First-principles data

compound; symmetry; case; functional; remark; calculated lowest direct bandgap [eV]; lab value
Cs2TiCl6; Fm-3m; +1.6% biaxial strain in the (001) plane; DFT-r2SCAN; -; 2.588; -
LuNiSb; F-43m; on the lattice of TiNiSb; DFT (LDA); -; 1.627; -
AlB3N4; #215; +2.25% shear strain between [110] and [001]; DFT-HSE06; -; 4.826; -
Be2C (diberyllium carbide); #225; +1.6% biaxial strain in the (001) plane; GW (G0W0 from PBE); -; 4.954; -
zinc-blende GaAs; F-43m; at 3 GPa; PBE0; -; 2.270; GaAs (F-43m) at ambient pressure: band gap = 1.43 eV (bulk)
wurtzite GaN; P63mc; -1% uniaxial strain along [0001]; GW (G0W0 from PBE); -; 3.155; unstrained GaN (wurtzite, P63mc): band gap = 3.5 eV
wurtzite aluminium nitride; -; at 2 GPa; DFT-PBE; -; 4.146; AlN (wurtzite, P63mc) at ambient pressure: band gap = 6.2 eV (300 K, direct)
rutile SnO2; P42/mnm; -; DFT-HSE06; -; 2.627; band gap = 3.6 eV (bulk)
delafossite copper indium oxide; -; -; DFT-PBEsol; doubtful; 0.691; -
zincite (zinc monoxide); -; +3.6% biaxial strain in the (0001) plane; DFT-PBEsol; -; 0.705; unstrained ZnO (P63mc): band gap = 3.2 eV (bulk)
rutile magnesium difluoride; #136; at 2 GPa; PBE+D3(BJ); -; 7.157; MgF2 (P42/mnm) at ambient pressure: band gap = 12.4 eV (reflectance)
cubic BAs; F-43m; +0.8% biaxial strain in the (111) plane; DFT-PBEsol; -; 3.144; unstrained BAs (F-43m): smallest direct gap = 4.12 eV (298 K, ellipsometry)
MgCN2; R-3m; -; DFT-PBEsol; -; 4.497; -
HgMgS2; #160; -; DFT-PBEsol; -; 0.701; -
HfPdPb; F-43m; -; DFT (LDA); -; 1.273; -
InGa2AlAs4; P-4m2; -; GW (G0W0 from PBE); -; 1.111; -